Calculated properties

At the PET-OMAD-S (machine-learned potential) level, a (100)-oriented ordered Ge<sub>0.5</sub>Si<sub>0.5</sub>O<sub>2</sub> surface in No. 113 (thickness t = 8.6 Å) shows a surface energy of 1.15 J/m2.
According to r²SCAN+D3(BJ), In2AsP in P-4m2 has a computed band gap of 0.60 eV.
According to PBE, S substituting for N in NbN in I41md (1 in 18) has a lattice constant a of 2.934 Å, a lattice constant c of 10.40 Å, a mean distance from the doped site to its 6 nearest neighbours of 2.361 Å and a change in volume per atom of 2.381 %.
According to LDA, a neutral V<sub>S</sub> center (site 2 of 7) in Nb<sub>2</sub>S<sub>7</sub>SeW<sub>2</sub> in No. 6 (24-atom supercell) has a density of states within about 0.4 eV of the Fermi level of 0.426 states/eV per atom.
According to PBE+D3, a (100)-oriented beta-Ga<sub>2</sub>O<sub>3</sub> surface in No. 12 (thickness t = 11.9 Å) has an ionization energy of 7.02 eV.
According to PBEsol, a (010)-oriented SiTi surface in No. 65 (thickness t = 8.2 Å) has a mean distance to the nearest neighbour of 2.617 Å, a distance between the film's outermost nuclei of 6.158 Å and a shortest distance between two atoms of 2.616 Å.
According to PBEsol, CdHgSTe in No. 156 (remark: without LO-TO splitting) has a highest zone-center phonon frequency of 257 cm-1.
According to TPSS, a (001) slab of karrooite (MgO<sub>5</sub>Ti<sub>2</sub>) (thickness t = 10.1 Å) has an ionization energy of 6.12 eV.
At the PBE level, SnGe5 in P3m1 shows a lattice constant a of 4.186 Å and a lattice constant c of 10.26 Å.
According to r2SCAN, La<sub>3</sub>LuO<sub>6</sub> in No. 8 has a mean electron effective mass of 1.63 m_e.
At the HSE06 level, a neutral V<sub>Se</sub> center in a sheet of O<sub>3</sub>PdSe (20-atom supercell) (remark: doubtful) shows a computed widest gap near the Fermi level of 2.205 eV.
According to PBE, the (010) surface of HfSnO4 in Cmmm (13.8 Å film) has an ionization energy of 7.31 eV.
At the PBEsol level, O<sub>4</sub>SeTeY<sub>4</sub> in No. 65 shows a transverse speed of sound in a polycrystal of 2.609 km/s and an elastic Debye temperature of 331.7 K.
In experiments on CSi (4H, P63mc), the band gap is 3.3 eV (approximate). At the rev-vdW-DF2 level, CSi in No. 187 shows a computed band gap of 1.60 eV.
According to PBEsol, the (11-20) surface of InGa2Al2As5 in R3m (4.1 Å film) has an electron affinity of 3.74 eV.
As measured, Bi2Te3 (R-3m) has an electron affinity of 5.2 eV. At the HSE06@PBE level, a free-standing 2D crystal of Bi<sub>2</sub>Te<sub>3</sub> in No. 166 (3L) shows an electron affinity of 4.31 eV.
According to PBE, ordered AlAs<sub>0.75</sub>Sb<sub>0.25</sub> in No. 160 has a transverse speed of sound in a polycrystal of 3.104 km/s and an elastic Debye temperature of 350.4 K.
According to PBE, a free-standing 2D crystal of NbS<sub>4</sub>W in No. 8 (2L) has a density of states within about 0.2 eV of the Fermi level of 0.459 states/eV per atom.
At the PET-OMAD-S (machine-learned potential) level, ZnSiSb2 in R3m shows a volume of 27.3 Å³/atom.
According to LDA, a (001)-oriented PtSn<sub>4</sub> surface in No. 68 (thickness t = 13.1 Å) has a density of states within about 0.2 eV of the Fermi level of 0.487 states/eV per atom.
At the PBE level, AlGaNP in No. 160 shows a lattice constant a of 3.547 Å, a lattice constant c of 17.54 Å, a density of 3.694 g/cm³, a mean distance to the nearest neighbour of 2.050 Å and a mean distance from P to its 4 nearest neighbours of 2.299 Å.
According to r²SCAN+D3(BJ), a free-standing 2D crystal of ordered GaSe<sub>0.5</sub>S<sub>0.5</sub> in No. 156 (1L) (remark: doubtful) has an ionization energy of 6.35 eV.
According to GFN1-xTB (tight binding), CGe<sub>3</sub>Si<sub>4</sub> in No. 215 has a density of states within about 0.4 eV of the Fermi level of 0.167 states/eV per atom, a shear modulus (Hill average) of 46.20 GPa, a Young's modulus (Hill average) of 120.0 GPa, an energy of mixing from SiGe and SiC in the F-43m structure of 138.3 meV/atom, a Poisson's ratio (Hill average) of 0.299 and a Vickers hardness (empirical estimate) of 6.976 GPa.
At the PBE level, a (10-11)-oriented Ge<sub>2</sub>Sn surface in No. 164 (H-passivated thin film, t = 10.5 Å) shows a density of states within about 0.2 eV of the Fermi level of 0.040 states/eV per atom.
According to RPBE, a Mg<sub>Li</sub> center in H<sub>3</sub>Li<sub>2</sub>Rb in No. 164 (on 1 of 8 sublattice sites) has a computed widest gap near the Fermi level of 2.635 eV and a computed gap between filled and empty levels of 0.000 eV.
Experimentally, Ga1.5Al0.5O3 (alloy, monoclinic beta, C2/m) has a band gap of 5.15 eV (film, XPS energy loss onset). According to LDA, a neutral V<sub>Al</sub> center in ordered Ga<sub>1.5</sub>Al<sub>0.5</sub>O<sub>3</sub> in No. 146 (40-atom supercell) has a computed widest gap near the Fermi level of 2.616 eV and a computed gap between filled and empty levels of 0.000 eV.
According to PW91, the (10-10) surface of Co2PtSi6 in P-3m1 (13.2 Å film) (remark: doubtful) has a density of states within about 0.2 eV of the Fermi level of 0.386 states/eV per atom.
At the PBE level, a (110)-oriented Al<sub>2</sub>CuMn surface in No. 123 (thickness t = 8.0 Å) shows a mean distance to the nearest neighbour of 2.567 Å, a distance between the film's outermost nuclei of 6.153 Å and a shortest distance between two atoms of 2.555 Å.
At the r2SCAN level, β-AlNi shows a density of states within about 0.4 eV of the Fermi level of 0.426 states/eV per atom.
According to HSE06+D3(BJ), a neutral H<sub>i</sub> center in SeSr in No. 139 (+3% biaxial strain in the (001) plane, 32-atom supercell) has a computed gap between filled and empty levels of 1.492 eV, a net spin moment of the cell of 1 μB and a largest spin moment on one atom of 0.239 μB.
According to PBEsol, a (010)-oriented ordered Mg<sub>0.8</sub>Zn<sub>0.2</sub>O surface in No. 71 (thickness t = 4.2 Å) has a mean distance to the nearest neighbour of 2.104 Å, a distance between the film's outermost nuclei of 2.296 Å and a shortest distance between two atoms of 2.099 Å.
Experiment gives CdS (F-43m) a formation enthalpy of -147.6 kJ/mol (powder, 298 K, oxide melt drop solution calorimetry). At the rSCAN level, hawleyite (CdS) (remark: doubtful: it includes the strain energy of another functional's geometry) shows a formation energy of -0.79 eV/atom.